When Sr4Bi3 (I-43d, #220) (+1.2% uniaxial strain along [111]) is calculated with PET-MAD-S 1.6 (machine-learned potential), the volume per atom is 37 A^3/atom. Experiment gives unstrained Sr4Bi3 (I-43d) a volume of 36.81 Å³/atom (diffraction).

When TiGe3O8 (C2/m) (-1% biaxial strain in the (010) plane) is calculated with r2SCAN+rVV10, the hole effective mass (harmonic mean over directions) is 1.394 m_0.